crystal & symmetry & case & method & result & observed \\
\hline
CsSn2Cl5 & I4/mcm & biaxially strained by +2% in the (001) plane & GGA-PBE & average volume per atom 33.8 A^3/atom & unstrained CsSn2Cl5 (I4/mcm): volume 30.91 Å³/atom (diffraction) \\
ZrRuN2 & R-3m & - & GGA-PBE & calculated band gap 0.41 eV & - \\
TiMo6 & Fmmm & - & SevenNet-l3i5 (machine-learned potential) & bulk elastic modulus 239 GPa & - \\
Sr2NbTiO6 & P4/mmm & under 16 GPa & GGA-PBEsol & N(E) within ~0.2 eV of EF 0.172 states/eV per atom & - \\
MoRuN & I-4m2 & at 12 GPa & optB88-vdW & calculated band gap 0.00 eV & - \\
Ba2TiSnO6 & P4/mmm & biaxially strained by +1% in the (001) plane & DFT-LDA & calculated band gap 1.48 eV & - \\
Co2Te3 & R-3 & - & WC & calculated band gap 0.00 eV & - \\
LiMnCrF6 & P4_2nm & - & PBE+U & largest single-site spin moment (m_max) 4.680 μ_B & - \\